DFT results

At the r²SCAN level, BaVO₃F (space group Pnma) shows a highest Γ-point phonon frequency without LO–TO splitting of 995 cm-1, a frequency of the most intense Raman mode in the 120–400 cm⁻¹ range of 286 cm-1, a dS/dΩ of the strongest Raman line within 120–400 cm⁻¹ of 136.3 10⁻⁹ per cm and steradian, a differential Raman cross-section per unit volume summed over all non-LO lines between 120 and 400 cm⁻¹ of 678.4 10⁻⁹ per cm and steradian and an integrated intensity of the strongest Raman peak between 120 and 400 cm⁻¹ relative to the whole spectrum of 5 %.

At the r²SCAN level, scheelite-type strontium molybdate(VI) (space group I4₁/a) shows a highest Γ-point phonon frequency without LO–TO splitting of 902 cm-1, a frequency of the most intense Raman mode in the 120–400 cm⁻¹ range of 326 cm-1, a dS/dΩ of the strongest Raman line within 120–400 cm⁻¹ of 148.5 10⁻⁹ per cm and steradian, a differential Raman cross-section per unit volume summed over all non-LO lines between 120 and 400 cm⁻¹ of 379.3 10⁻⁹ per cm and steradian and an integrated intensity of the strongest Raman peak between 120 and 400 cm⁻¹ relative to the whole spectrum of 17 %. As measured, it has a highest zone-centre phonon of 887 cm⁻¹ (powder, Raman).

At the r²SCAN level, strontium metaniobate (space group P3̄) shows a highest Γ-point phonon frequency without LO–TO splitting of 778 cm-1, a frequency of the most intense Raman mode in the 120–400 cm⁻¹ range of 127 cm-1, a dS/dΩ of the strongest Raman line within 120–400 cm⁻¹ of 238.9 10⁻⁹ per cm and steradian, a differential Raman cross-section per unit volume summed over all non-LO lines between 120 and 400 cm⁻¹ of 547.1 10⁻⁹ per cm and steradian and an integrated intensity of the strongest Raman peak between 120 and 400 cm⁻¹ relative to the whole spectrum of 17 %.

According to r2SCAN+rVV10, Cs₂LiLuBr₆ (space group Fm3̄m) has a highest Γ-point phonon frequency without LO–TO splitting of 210 cm-1, a frequency of the most intense Raman mode in the 120–400 cm⁻¹ range of 186 cm-1, a dS/dΩ of the strongest Raman line within 120–400 cm⁻¹ of 47.6 10⁻⁹ per cm and steradian, a differential Raman cross-section per unit volume summed over all non-LO lines between 120 and 400 cm⁻¹ of 50.9 10⁻⁹ per cm and steradian and an integrated intensity of the strongest Raman peak between 120 and 400 cm⁻¹ relative to the whole spectrum of 23 %.

According to r2SCAN+rVV10, rubidium hexafluoroantimonate (space group R3̄) has a highest Γ-point phonon frequency without LO–TO splitting of 641 cm-1, a frequency of the most intense Raman mode in the 120–400 cm⁻¹ range of 288 cm-1, a dS/dΩ of the strongest Raman line within 120–400 cm⁻¹ of 16.4 10⁻⁹ per cm and steradian, a differential Raman cross-section per unit volume summed over all non-LO lines between 120 and 400 cm⁻¹ of 27.0 10⁻⁹ per cm and steradian and an integrated intensity of the strongest Raman peak between 120 and 400 cm⁻¹ relative to the whole spectrum of 16 %.

At the r²SCAN level, Li2TaNbO6 (space group R3) shows a highest Γ-point phonon frequency without LO–TO splitting of 792 cm-1, a frequency of the most intense Raman mode in the 120–400 cm⁻¹ range of 265 cm-1, a dS/dΩ of the strongest Raman line within 120–400 cm⁻¹ of 79.5 10⁻⁹ per cm and steradian, a differential Raman cross-section per unit volume summed over all non-LO lines between 120 and 400 cm⁻¹ of 310.1 10⁻⁹ per cm and steradian and an integrated intensity of the strongest Raman peak between 120 and 400 cm⁻¹ relative to the whole spectrum of 9 %.

According to r²SCAN, BaAlSiH (space group P3m1) has a highest Γ-point phonon frequency without LO–TO splitting of 1308 cm-1, a ν (strongest IR line) of 870 cm-1, a strongest IR peak intensity normalized to the sum of all IR intensities of 47 %, a maximum IR mode intensity of 3504 km/mol per formula unit and a total IR intensity per unit volume of 88.25 km/mol per Å³.

At the r²SCAN level, BaAuIn₃ (space group I4mm) shows a highest Γ-point phonon frequency without LO–TO splitting of 148 cm-1, a minimum optical vibrational frequency of 46 cm-1 and a Ba vibrational wavenumber (in phase with its own images) of 76 cm-1.

At the r²SCAN level, PrMg2P2 (space group P-3m1) shows a highest Γ-point phonon frequency without LO–TO splitting of 336 cm-1, a minimum optical vibrational frequency of 153 cm-1 and a phonon ω_rms of 235 cm-1.

At the r²SCAN level, lutetium orthoniobate (space group I4₁/amd) shows a highest Γ-point phonon frequency without LO–TO splitting of 917 cm-1, a frequency of the most intense Raman mode in the 120–400 cm⁻¹ range of 309 cm-1, a dS/dΩ of the strongest Raman line within 120–400 cm⁻¹ of 240.7 10⁻⁹ per cm and steradian, a differential Raman cross-section per unit volume summed over all non-LO lines between 120 and 400 cm⁻¹ of 359.2 10⁻⁹ per cm and steradian and an integrated intensity of the dominant Raman line in the 120 to 400 cm⁻¹ window normalised to the sum over all lines above 50 cm⁻¹ (LO lines excluded) of 27 %.

According to r2SCAN+rVV10, rubidium hexachlorostannate(IV) (space group Fm3̄m) has a highest Γ-point phonon frequency without LO–TO splitting of 314 cm-1, a frequency of the most intense Raman mode in the 120–400 cm⁻¹ range of 314 cm-1, a dS/dΩ of the strongest Raman line within 120–400 cm⁻¹ of 368.6 10⁻⁹ per cm and steradian, a differential Raman cross-section per unit volume summed over all non-LO lines between 120 and 400 cm⁻¹ of 621.9 10⁻⁹ per cm and steradian and an integrated intensity of the strongest Raman peak between 120 and 400 cm⁻¹ relative to the whole spectrum of 59 %. In experiments on Rb2SnCl6 (Fm-3m), the highest zone-centre phonon is 318 cm⁻¹ (at room temperature, by Raman spectroscopy, on small crystals).

At the r²SCAN level, Sr(IO₃)₂·H₂O (space group C2/c) shows a highest Γ-point phonon frequency without LO–TO splitting of 3592 cm-1, a frequency of the most intense Raman mode in the 700–1400 cm⁻¹ range of 755 cm-1, a dS/dΩ of the strongest Raman line within 700–1400 cm⁻¹ of 613.4 10⁻⁹ per cm and steradian, a differential Raman cross-section per unit volume summed over all non-LO lines between 700 and 1400 cm⁻¹ of 1180.4 10⁻⁹ per cm and steradian and an integrated intensity of the strongest Raman peak between 700 and 1400 cm⁻¹ relative to the whole spectrum of 34 %.

At the r2SCAN+rVV10 level, BaHfCl₆ (space group R3̄) shows a highest Γ-point phonon frequency without LO–TO splitting of 336 cm-1, a frequency of the most intense Raman mode in the 120–400 cm⁻¹ range of 174 cm-1, a dS/dΩ of the strongest Raman line within 120–400 cm⁻¹ of 160.7 10⁻⁹ per cm and steradian, a differential Raman cross-section per unit volume summed over all non-LO lines between 120 and 400 cm⁻¹ of 318.1 10⁻⁹ per cm and steradian and an integrated intensity of the strongest Raman peak between 120 and 400 cm⁻¹ relative to the whole spectrum of 48 %.

According to r²SCAN, Ta2NiH (space group Cc) has a highest Γ-point phonon frequency without LO–TO splitting of 1325 cm-1, a minimum optical vibrational frequency of 64 cm-1 and a H vibrational wavenumber (in phase with its own images) of 1213 cm-1.

According to r2SCAN+rVV10, CsInCl4 (space group Pnma) has a highest Γ-point phonon frequency without LO–TO splitting of 354 cm-1, a frequency of the most intense Raman mode in the 120–400 cm⁻¹ range of 322 cm-1, a dS/dΩ of the strongest Raman line within 120–400 cm⁻¹ of 144.9 10⁻⁹ per cm and steradian, a differential Raman cross-section per unit volume summed over all non-LO lines between 120 and 400 cm⁻¹ of 317.8 10⁻⁹ per cm and steradian and an integrated intensity of the strongest Raman peak between 120 and 400 cm⁻¹ relative to the whole spectrum of 25 %.

According to r²SCAN, Ca₂Pd₂CuGe₃ (space group Amm2) has a highest Γ-point phonon frequency without LO–TO splitting of 262 cm-1, a minimum optical vibrational frequency of 74 cm-1 and a Ca vibrational wavenumber (in phase with its own images) of 153 cm-1.

At the r2SCAN+D4 level, LaAgSeCl₂ (space group Cmcm) shows a highest Γ-point phonon frequency without LO–TO splitting of 244 cm-1 and a strongest-peak-to-total Raman area ratio A_peak/A_total of 26 %.

According to r²SCAN, disodium metasilicate (space group Cmc2₁) has a highest Γ-point phonon frequency without LO–TO splitting of 1022 cm-1, a position of the strongest Raman peak above 50 cm⁻¹ of 970 cm-1, a Raman scattering efficiency of the strongest peak above 50 cm⁻¹ of 18.8 10⁻⁹ per cm and steradian, a total Raman dS/dΩ (non-LO modes with ω > 50 cm⁻¹) of 47.8 10⁻⁹ per cm and steradian and an integrated intensity of the strongest Raman peak relative to the total above 50 cm⁻¹ (LO modes excluded) of 39 %.

At the r2SCAN+rVV10 level, CaCdCl₄ (space group R3̄m) shows a highest Γ-point phonon frequency without LO–TO splitting of 302 cm-1, a frequency of the most intense Raman mode in the 120–400 cm⁻¹ range of 220 cm-1, a dS/dΩ of the strongest Raman line within 120–400 cm⁻¹ of 145.6 10⁻⁹ per cm and steradian, a differential Raman cross-section per unit volume summed over all non-LO lines between 120 and 400 cm⁻¹ of 227.0 10⁻⁹ per cm and steradian and an integrated intensity of the strongest Raman peak between 120 and 400 cm⁻¹ relative to the whole spectrum of 64 %.

At the r2SCAN+rVV10 level, CsScI4 (space group I-4) shows a highest Γ-point phonon frequency without LO–TO splitting of 270 cm-1, a frequency of the most intense Raman mode in the 120–400 cm⁻¹ range of 139 cm-1, a dS/dΩ of the strongest Raman line within 120–400 cm⁻¹ of 432.4 10⁻⁹ per cm and steradian, a differential Raman cross-section per unit volume summed over all non-LO lines between 120 and 400 cm⁻¹ of 449.9 10⁻⁹ per cm and steradian and an integrated intensity of the strongest Raman peak between 120 and 400 cm⁻¹ relative to the whole spectrum of 32 %.

At the r2SCAN+rVV10 level, BaSnF4 (space group P4/nmm) shows a highest Γ-point phonon frequency without LO–TO splitting of 457 cm-1, a frequency of the most intense Raman mode in the 120–400 cm⁻¹ range of 147 cm-1, a dS/dΩ of the strongest Raman line within 120–400 cm⁻¹ of 60.0 10⁻⁹ per cm and steradian, a differential Raman cross-section per unit volume summed over all non-LO lines between 120 and 400 cm⁻¹ of 95.1 10⁻⁹ per cm and steradian and an integrated intensity of the dominant Raman line in the 120 to 400 cm⁻¹ window normalised to the sum over all lines above 50 cm⁻¹ (LO lines excluded) of 20 %. Measurements on it find a highest zone-centre phonon of 467 cm⁻¹ (powder, Raman at ambient pressure).

At the r2SCAN+rVV10 level, Sn₃(PO₄)F₃ (space group R3) shows a highest Γ-point phonon frequency without LO–TO splitting of 1051 cm-1, a dS/dΩ of the strongest Raman line within 120–400 cm⁻¹ of 61.5 10⁻⁹ per cm and steradian, a differential Raman cross-section per unit volume summed over all non-LO lines between 120 and 400 cm⁻¹ of 186.4 10⁻⁹ per cm and steradian and an integrated intensity of the strongest Raman peak between 120 and 400 cm⁻¹ relative to the whole spectrum of 11 %. Experiment gives Sn3(PO4)F3 (R3) a highest zone-centre phonon of 1058 cm⁻¹ (powder, FTIR absorption in KBr).

According to r²SCAN, tetragonal caesium azide has a highest Γ-point phonon frequency without LO–TO splitting of 2090 cm-1, a frequency of the most intense Raman mode in the 120–400 cm⁻¹ range of 145 cm-1, a dS/dΩ of the strongest Raman line within 120–400 cm⁻¹ of 587.4 10⁻⁹ per cm and steradian, a differential Raman cross-section per unit volume summed over all non-LO lines between 120 and 400 cm⁻¹ of 587.4 10⁻⁹ per cm and steradian and an integrated intensity of the strongest Raman peak between 120 and 400 cm⁻¹ relative to the whole spectrum of 44 %. Experiment gives it a highest zone-centre phonon of 2022 cm⁻¹ (azide antisymmetric stretch (nu3), infrared active).

At the r²SCAN level, ZnSeO3 (space group P21/c) shows a highest Γ-point phonon frequency without LO–TO splitting of 838 cm-1, a frequency of the most intense Raman mode in the 700–1400 cm⁻¹ range of 828 cm-1, a dS/dΩ of the strongest Raman line within 700–1400 cm⁻¹ of 405.9 10⁻⁹ per cm and steradian, a differential Raman cross-section per unit volume summed over all non-LO lines between 700 and 1400 cm⁻¹ of 455.0 10⁻⁹ per cm and steradian and an integrated intensity of the strongest Raman peak between 700 and 1400 cm⁻¹ relative to the whole spectrum of 46 %.

According to r2SCAN+rVV10, RbClF2 (space group P4/mmm) has a highest Γ-point phonon frequency without LO–TO splitting of 487 cm-1, a dS/dΩ of the strongest Raman line within 120–400 cm⁻¹ of 0.0 10⁻⁹ per cm and steradian and a differential Raman cross-section per unit volume summed over all non-LO lines between 120 and 400 cm⁻¹ of 0.0 10⁻⁹ per cm and steradian.

At the r²SCAN level, antifluorite dilithium sulfide (space group Fm3̄m) shows a highest Γ-point phonon frequency without LO–TO splitting of 383 cm-1, a ν (strongest IR line) of 331 cm-1, a strongest IR peak intensity normalized to the sum of all IR intensities of 100 %, a maximum IR mode intensity of 1086 km/mol per formula unit and a total IR intensity per unit volume of 23.50 km/mol per Å³. In the lab, Li2S (Fm-3m) shows a highest zone-centre phonon of 373 cm⁻¹ (powder, Raman spectroscopy).

At the r²SCAN level, K₂CaMgH₆ (space group Fm3̄m) shows a highest Γ-point phonon frequency without LO–TO splitting of 1426 cm-1, a frequency of the most intense Raman mode in the 700–1400 cm⁻¹ range of 1143 cm-1, a dS/dΩ of the strongest Raman line within 700–1400 cm⁻¹ of 14.0 10⁻⁹ per cm and steradian, a differential Raman cross-section per unit volume summed over all non-LO lines between 700 and 1400 cm⁻¹ of 15.6 10⁻⁹ per cm and steradian and an integrated intensity of the strongest Raman peak between 700 and 1400 cm⁻¹ relative to the whole spectrum of 79 %.

At the r2SCAN+U level, CuCoO₂ delafossite shows a highest Γ-point phonon frequency without LO–TO splitting of 741 cm-1, a ν (strongest IR line) of 618 cm-1, a strongest IR peak intensity normalized to the sum of all IR intensities of 83 %, a maximum IR mode intensity of 1154 km/mol per formula unit and a total IR intensity per unit volume of 35.53 km/mol per Å³.

At the r²SCAN level, L21 Ni₂NbAl shows a highest Γ-point phonon frequency without LO–TO splitting of 307 cm-1, a minimum optical vibrational frequency of 117 cm-1 and a phonon ω_rms of 191 cm-1.

According to r²SCAN, NaPd6TlB2 (space group P6/mmm) has a highest Γ-point phonon frequency without LO–TO splitting of 590 cm-1, a minimum optical vibrational frequency of 50 cm-1 and a Na vibrational wavenumber (in phase with its own images) of 199 cm-1.

According to r²SCAN, Lu₇Y₂Pd₆Cu (space group C2/m) has a highest Γ-point phonon frequency without LO–TO splitting of 167 cm-1, a minimum optical vibrational frequency of 19 cm-1 and an Y vibrational wavenumber (in phase with its own images) of 120 cm-1.

According to r2SCAN+rVV10, α-AlF3 (space group R-3c) has a highest Γ-point phonon frequency without LO–TO splitting of 699 cm-1, a frequency of the most intense Raman mode in the 120–400 cm⁻¹ range of 219 cm-1, a dS/dΩ of the strongest Raman line within 120–400 cm⁻¹ of 13.6 10⁻⁹ per cm and steradian, a differential Raman cross-section per unit volume summed over all non-LO lines between 120 and 400 cm⁻¹ of 14.5 10⁻⁹ per cm and steradian and an integrated intensity of the strongest Raman peak between 120 and 400 cm⁻¹ relative to the whole spectrum of 93 %.